First-principles data

When AuSn4 (I4_1/a, #88) is calculated with r2SCAN meta-GGA, the V/N is 26 Å³ per atom. In the lab, AuSn4 (Aea2) shows a volume of 24.84 Å³/atom (diffraction). When K2PaSbO6 (P4/mmm, #123) is calculated with r2SCAN meta-GGA, the antimony 5s occupation number per atom is 0.8, the occupied Sb 5s band centre relative to the VBM is -7.81 eV, the antimony 5p occupation number per atom is 1.1, the occupied Sb 5p band centre relative to the VBM is -4.33 eV, the oxygen 2p occupation number per atom is 4.9 and the occupied O 2p band centre relative to the VBM is -2.12 eV. When Sc2CuGa2 (P4/mbm, #127) is calculated with r2SCAN meta-GGA, the average Bader volume of Sc is 12.2 Å^3, the average Bader volume of Cu is 20.1 Å^3 and the average Bader volume of Ga is 22.1 Å^3. When Sr(ClO2)2 (Ccce) is calculated with r²SCAN+rVV10, the V/N is 15 Å³ per atom. In experiments on Sr(ClO2)2 (Ccce), the volume is 16.28 Å³/atom (293 K, diffraction). When Rb2K3TeO6 (C2/m, #12) is calculated with r2SCAN meta-GGA, the calculated width of the forbidden gap in the insulating spin sub-band is 2.91 eV. We ran r²SCAN+rVV10 shifted to the HSE06 gap on Sr5Sb3F (I4/mcm) and found that its calculated offset of the absorption onset above the band gap is 0.16 eV, its direct absorption onset at α = 10 μm⁻¹ is 1.91 eV, its coefficient of direct absorption for 589 nm light is 15 per μm and its ideal solar cell efficiency for a 0.5 μm thick absorber with direct absorption only is 28.7 %. When PrNdZn2Sb2O2 (P4mm, #99) is calculated with HSE06 hybrid DFT (remark: 4f levels left out), the calculated electronic band gap is 0.8 eV. When CsSrPuCl6 (P-31c, #163) is calculated with r²SCAN+U, the Pu spin moment magnitude (with SOC) is 4.56 μ_B and the total spin moment (SOC included) is 4.86 μB per formula unit. When La2CrPdAs2O2 (P-4m2, #115) is calculated with r2SCAN meta-GGA, the shortest La–O bond length is 2.38 Å, the shortest Cr–As bond length is 2.51 Å and the shortest Pd–As bond length is 2.51 Å. We ran r2SCAN meta-GGA on VNi4Ru (Cmcm, #63) and found that its unscreened Drude plasma energy is 3.67 eV, its smallest eigenvalue of the unscreened plasma frequency tensor is 3.45 eV, its lowest plasmon frequency is 11.19 eV, its negative of the ratio of the real to the imaginary part of the permittivity at 633 nm is 0.24, its solar absorptivity of the opaque material is 30 % and its VLT (10 nm film) is 9 %. We ran r2SCAN meta-GGA on Y6Ni2N (P2_1/c, #14) and found that its yttrium 4d occupation number per atom is 2.0, its band center ε_4d − EF of occupied Y states is -1.58 eV, its nickel 3d occupation number per atom is 8.9, its band center ε_3d − EF of occupied Ni states is -1.96 eV, its nitrogen 2p occupation number per atom is 4.2 and its band center ε_2p − EF of occupied N states is -3.64 eV. When CaBePu2N4 (Cmcm, #63) is calculated with r2SCAN meta-GGA, the principal EFG component Vzz at the Ca site is 1.02 ×10²¹ V/m², the EFG asymmetry (Ca) is 0.69, the abs(CQ) for Ca is 1.01 MHz, the highest Ca NQR frequency is 0.205 MHz, the principal EFG component Vzz at the Be site is -0.72 ×10²¹ V/m² and the EFG asymmetry (Be) is 0.39. We ran r²SCAN shifted to the HSE06 gap on K3HgF7 (Cm, #8) and found that its refractive index at 589 nm at 31° to the c axis is 0.00, its index of refraction at 50° to the a-axis for a wavelength of 589 nm is 1.85 and its nb(589 nm) is 1.90. When CeCoF6 (R-3m, #166) is calculated with r²SCAN+U, the E_hull is 48 meV atom⁻¹ and the D_calc is 3.54 g cm⁻³. When LaPdAg (Pmma) is calculated with r2SCAN meta-GGA, the La 5d contribution to N(EF) in states per eV per La atom is 1.00, the La 4f contribution to N(EF) in states per eV per La atom is 0.099, the Pd 4d contribution to N(EF) in states per eV per Pd atom is 0.13 and the Ag 4d contribution to N(EF) in states per eV per Ag atom is 0.039. We ran r2SCAN meta-GGA on Sc2RhGa8 (P4/mmm) and found that its shear modulus G is 46.9 GPa, its Young's modulus of elasticity is 121 GPa, its negative ratio of transverse to axial strain is 0.29, its D_calc is 6.74 g cm⁻³, its bulk modulus is 94.7 GPa and its universal anisotropy index A^U is 0.23. When Zr2MoB2 (P4/mbm, #127) is calculated with r2SCAN meta-GGA, the density of states at the Fermi energy is 0.52 per eV per atom. We ran r²SCAN shifted to the HSE06 gap on Na2BaCeF8 (I-4m2) and found that its direct absorption onset at α = 1 μm⁻¹ is 4.77 eV, its calculated offset of the absorption onset above the band gap is 0.06 eV, its direct absorption onset at α = 10 μm⁻¹ is 4.93 eV, its coefficient of direct absorption for 589 nm light is 0.00 per μm and its ideal solar cell efficiency for a 0.5 μm thick absorber with direct absorption only is 0.0 %. We ran r²SCAN+U+rVV10 on RbNiInBr6 (P312, #149) and found that its V/N is 33 Å³ per atom. When RbErP2Se7 (C2) is calculated with r²SCAN+rVV10 shifted to the HSE06 gap, the refractive index at 589 nm for light polarized along c is 2.51, the nb(589 nm) is 2.55 and the refractive index along a* (λ = 589 nm) is 2.71. When Zr4InGeN2 (P-6m2, #187) is calculated with r2SCAN meta-GGA, the ratio of absorption cross-section to particle volume for a small sphere suspended in water at wavelengths of 400 to 700 nm is 15 μm²/μm³ and the ratio of absorption cross-section to particle volume for a small sphere suspended in water at wavelengths of 700 to 1350 nm is 5.8 μm²/μm³. We ran r2SCAN meta-GGA on CdGeAsP (Cc, #9) and found that its C11 is 120 GPa, its C12 is 31.8 GPa, its C13 is 53.2 GPa, its C22 is 120 GPa, its C23 is 53.3 GPa and its C33 is 90.2 GPa. We ran r²SCAN+U on Al2V2O7 (C2/c, #15) and found that its shear modulus G is 56.2 GPa, its Young's modulus of elasticity is 148 GPa, its negative ratio of transverse to axial strain is 0.32, its D_calc is 3.54 g cm⁻³, its bulk modulus is 129 GPa and its universal anisotropy index A^U is 0.90. We ran r2SCAN meta-GGA on BiCd2ZrO6 (R3, #146) and found that its magnetisation μ0M is 0.074 T and its DOS spin polarization at EF is 15 %. When RhPd6Pt (P4/mmm) is calculated with r2SCAN meta-GGA (remark: metallic, and in good metals electrons carry most of the heat), the K/G is 2.88, the speed of longitudinal sound waves is 4.71 km s⁻¹, the transverse sound velocity is 2.29 km s⁻¹, the Debye-averaged speed of sound is 2.57 km s⁻¹, the Debye temperature TD is 312 K and the minimum lattice thermal conductivity is 0.85 W m⁻¹ K⁻¹. We ran r2SCAN meta-GGA on SrPd5 (P6/mmm, #191) and found that its density of states at the Fermi energy is 0.87 per eV per atom. We ran r2SCAN meta-GGA on Zr3TiSb2As2 (P3m1, #156) and found that its bulk modulus K is 113 GPa. When Hf4RhN2 (Cmcm, #63) is calculated with r2SCAN meta-GGA, the density of states at the Fermi energy is 0.39 per eV per atom. When Sr2Ni3Si2 (Pmma, #51) is calculated with r2SCAN meta-GGA, the shear modulus G is 38.0 GPa, the Young's modulus of elasticity is 97.8 GPa, the negative ratio of transverse to axial strain is 0.29, the D_calc is 5.09 g cm⁻³, the bulk modulus is 75.6 GPa and the universal anisotropy index A^U is 1.3. When Ti2Zn5Sn (Pbam, #55) is calculated with r2SCAN meta-GGA, the position of the reflectivity dip is 400 nm and the reflectance at the dip is 36 %. When C11H13CuNO6 (P2_1, #4) is calculated with r²SCAN+rVV10, the E_form is -0.4 eV/atom. We ran r2SCAN meta-GGA on Fe3GaAs (P-6m2) and found that its Fe 3d contribution to N(EF) in states per eV per Fe atom is 0.62, its Ga 4s contribution to N(EF) in states per eV per Ga atom is 0.041, its Ga 4p contribution to N(EF) in states per eV per Ga atom is 0.19, its As 4s contribution to N(EF) in states per eV per As atom is 0.026 and its As 4p contribution to N(EF) in states per eV per As atom is 0.27.